Computed values

We ran DFT (PBE) on GaSb$_{2}$PAs$_{2}$ (space group I$\bar{4}$m2, #119) and found that its DOS within ~0.2 eV of E$_{F}$ is 0.334 states/eV per atom.

When tetrataenite (NiFe) (+2% uniaxial strain along [001]) is calculated with r2SCAN meta-GGA, the DOS within ~0.2 eV of E$_{F}$ is 0.601 states/eV per atom, the average electron speed at the Fermi level is 5.097 10⁵ m/s, the spin polarisation in the vicinity of the Fermi level is -51.75 %, the largest local magnetic moment (spin contribution) is 2.902 μB, the strain energy per atom is 2.038 meV per atom and the σ (uniaxial, tension positive) is 3.458 GPa. When unstrained NiFe (alloy, Fm-3m) is measured, the ordered moment is 2.6 μB (for Fe, neutron diffuse scattering).

When TaVCSi (space group R3m, #160) (at 15 GPa) is calculated with SCAN, the DOS within ~0.2 eV of E$_{F}$ is 0.866 states/eV per atom and the average electron speed at the Fermi level is 3.517 10⁵ m/s.

When VWGe$_{2}$Si$_{2}$ (space group Amm2, #38) is calculated with r2SCAN+SOC, the DOS within ~0.2 eV of E$_{F}$ is 0.325 states/eV per atom.